First-principles data

MoWO6 [Amm2] was studied in PET-OMAD-S (machine-learned potential) (remark: doubtful: the cell and its end members may not have kept one structure), where its mixing energy relative to WO3 and MoO3 in the Cmcm structure equals 1.930 meV/atom.
The (001) surface of monoclinic silver diphosphide (AgP2) [P2_1/c] (thickness t = 7.2 Å) was studied in DFT-PBE, where its surface energy equals 0.92 J m⁻².
Within DFT (r2SCAN), mercury incorporated on the boron sublattice in zinc-blende boron phosphide (1 out of 27) is found to have a substitutional energy of 6.00 eV.
A neutral oxygen-site vacancy (next to 1 Hf and 2 Zr) in orthorhombic ordered Hf0.5Zr0.5O2 [Cmmm] (24-atom cell, chemical potentials of the pure elements) was studied in DFT-PBE, where its E_f equals 6.84 eV.
Within WC, the (10-10) surface of NiAs-type nickel(II) telluride (thickness t = 6.9 Å) is found to have an E_vac − EF of 4.49 eV.
ZrTi3VN5 [I4mm] was studied in MACE-MPA-0 (machine-learned potential), where its GH equals 128.4 GPa, its Young's modulus (Voigt–Reuss–Hill average) equals 328.6 GPa, its elastic constant C11 equals 436.8 GPa, its elastic constant C12 equals 196.6 GPa, its elastic constant C13 equals 139.4 GPa and its elastic constant C33 equals 415.0 GPa.
A 2D slab of monoclinic tantalum tin selenide (TaSnSe4) [P2/m] (1L) was studied in DFT (r2SCAN), where its E_vac − EF equals 5.37 eV.
Within revPBE, Si substituting for As in zinc-blende AlAs [F-43m] (1 in 27) (remark: doubtful: it includes the strain energy of another functional's geometry) is found to have a substitutional energy of 2.10 eV.
Within DFT-PBEsol, the (110) surface of rock-salt cesium fluoride (thickness t = 12.8 Å) is found to have an EA of 0.73 eV.
Within GLLB-SC, a 2D slab of zirconium disulfide (ZrS2) is found to have a mh* (harmonic average over directions) of 0.326 mₑ.
KO3Cl phase II was studied in DFT-PBEsol, where its calculated electronic band gap equals 5.00 eV. In experiments on KO3Cl (P21/m), the band gap is 8.0 eV (reflection and photoemission yield spectra).
Within PBEsol+D3(BJ), a 2D slab of ordered AsSbSe0.5Te2S0.5 (remark: doubtful) is found to have an EA of 4.75 eV.
Within DFT-PBEsol, As substituting for Si (6-fold site) in IrPtSi2 [P21/m] (1 in 16) is found to have a unit cell dimension a of 5.420 Å, a lattice constant b of 3.584 Å, a c-axis lattice parameter of 6.014 Å, a doped-site bond distance d_avg, averaged over the 6 nearest neighbours of 2.531 Å and a volume change per atom of 0.749 %.
A neutral N interstitial in epsilon-Ti2N [P42/mnm] (24-atom cell, Ti-rich) was studied in DFT-PBE, where its E_f equals 2.58 eV.
Within DFT (r2SCAN), the (100) surface of Pb4SnS5 [I4/mmm] (8.5 Å film) is found to have an EA of 3.24 eV.
The (100) surface of orthorhombic Pb-Sn compound PbSn [Pmma] (thickness t = 7.1 Å) was studied in PBE+SOC (remark: doubtful: it includes the strain energy of another functional's geometry), where its surface energy equals 0.33 J m⁻².
trigonal indium gallium aluminum phosphide (InGaAlP3) [P3m1] was studied in HSE06@PBE, where its calculated electronic band gap equals 1.95 eV.
A neutral cadmium-site vacancy (next to 4 Se) in orthorhombic ordered CdS0.2Se0.8 [Imm2] (30-atom host supercell) was studied in DFT (r2SCAN), where its calculated largest spacing between adjacent energy levels near the Fermi level equals 1.184 eV and its calculated energy gap between occupied and unoccupied states equals 0.000 eV.
trigonal Ag-Pt-Cu compound AgPtCu [P3m1] was studied in revPBE, where its electronic DOS in a window of about ±0.4 eV centered on the Fermi energy equals 0.404 states/eV per atom.
trigonal tin dioxide (SnO2) [P3_221] was studied in HSE06+D3(BJ), where its calculated largest spacing between adjacent energy levels near the Fermi level equals 3.481 eV and its calculated energy gap between occupied and unoccupied states equals 3.481 eV. When SnO2 (P42/mnm) is measured, the optical gap is 3.63 eV (powder, diffuse reflectance).
Within DFT-PBE, tetragonal ordered LiFeP0.5As0.5 [P4mm] is found to have an electronic DOS in a window of about ±0.4 eV centered on the Fermi energy of 0.547 states/eV per atom, a spin polarisation near the Fermi level of -20.29 % and a maximum local spin moment of 0.228 Bohr magnetons.
Within RPBE, L12 AgPt3 is found to have an electronic DOS in a window of about ±0.2 eV centered on the Fermi energy of 0.904 states/eV per atom and a mean Fermi velocity ⟨vF⟩ of 4.315 10⁵ m/s.
Within DFT-PBEsol, Bi substituting for Sn (site 3 of 3) in SnSiGe2 [P3m1] (1 in 9) is found to have a calculated energy gap between occupied and unoccupied states of 0.000 eV.
Within DFT (LDA), trigonal chromium manganese telluride (CrMnTe2) [P-3m1] is found to have a magnetization M of 1.84 μ_B/atom.
Within DFT-PBEsol, the (100) surface of tetragonal yttrium iridium cobalt silicide (YIrCoSi2) [I-4m2] (thickness t = 9.9 Å) is found to have an electronic DOS in a window of about ±0.2 eV centered on the Fermi energy of 0.666 states/eV per atom.
Within DFT (LDA), the (11-20) surface of rhombohedral BeZn3S3Se [R3m] (thickness t = 3.8 Å) is found to have an EA of 2.82 eV.
The (001) surface of orthorhombic tantalum niobium germanide (Ta2NbGe6) [C222] (thickness t = 20.4 Å) was studied in DFT (LDA) (remark: doubtful: it includes the strain energy of another functional's geometry), where its surface energy equals 2.17 J m⁻².
Aluminum incorporated on the silicon sublattice in FeB-type zirconium monosilicide (-1.6% equibiaxial strain parallel to (001), Al doping level 25%) was studied in DFT-PBE, where its electronic DOS in a window of about ±0.4 eV centered on the Fermi energy equals 0.371 states/eV per atom.
orthorhombic yttrium scandium aluminum nitride (YSc2AlN4) [Pmm2] was studied in DFT-PBE (remark: doubtful), where its CBM effective mass equals 0.21 mₑ.
α-yttrium dicarbide was studied in DFT (r2SCAN), where its unit cell dimension a equals 3.677 Å and its c-axis lattice parameter equals 6.182 Å. Measurements on it find a = 3.664, c = 6.169 Å (CaC2 type, 297 K, neutron diffraction).
RuPtO4 [Cmmm] was studied in MACE-MPA-0 (machine-learned potential) (remark: without LO-TO splitting), where its highest Γ-point phonon frequency equals 581 cm⁻¹.
A neutral cadmium-on-calcium antisite in monoclinic CaCdSi2O6 [C2/c] (40-atom host supercell) was studied in B3LYP, where its calculated largest spacing between adjacent energy levels near the Fermi level equals 5.283 eV and its calculated energy gap between occupied and unoccupied states equals 5.283 eV.